Computed values

Crystal; Symmetry; Case; Functional; Remark; Cell volume per atom [Å³ per atom]; experimental value
Zn4Ta2O9; P-3c1; under biaxial strain of +2% in the (10-10) plane; LDA; -; 10.8; -
WTi3O8; Cm; -; MACE-MPA-0 (machine-learned potential); -; 12.3; -
LiAgF2; Cm; [100] axis strained uniaxially by -2.4%; PET-MAD-S 1.6 (machine-learned potential); -; 11.6; -
Cs2SnCdBr3Cl3; Pmmm; -; MACE-MPA-0 (machine-learned potential); -; 35.6; -
indium monotelluride (InTe); Pm-3m; -; r2SCAN; -; 28.7; InTe (Fm-3m): volume = 29.22 Å³/atom (diffraction)
PdAu2In3; R3m; -; r2SCAN; -; 22.1; -
LaLuO3; Pnma; -; SCAN; doubtful: the cell isn't fully relaxed; 14.5; -
MgZnO2; P3m1; at 5 GPa; rigid-ion Morse (force field); -; 11.5; -
InAl2N3; P63mc; -; PBE; -; 12.4; -
Y2GeSiO7; Pm; -; MACE-MPA-0 (machine-learned potential); -; 13.8; -
PZO (PbZrO3); Amm2; under biaxial strain of -1.6% in the (010) plane; PET-OMat-S (machine-learned potential); -; 14.7; unstrained PbZrO3 (Amm2): volume = 14.36 Å³/atom (diffraction)
Hf3Ti2Ga3; P63/mcm; -1.2% biaxial strain in the (0001) plane; LDA; -; 16.8; -
Ni4Al3Pt; Im-3m; -; r2SCAN; -; 12.1; -
Ti3WNi2Al6; P2/m; -; PBEsol; -; 14.4; -
Co; Fd-3m; -; LDA; -; 10.6; Co (Fm-3m): volume = 11.13 Å³/atom (diffraction)
Co2OTe; P21/m; -; SevenNet-0 (machine-learned potential); doubtful; 14.0; -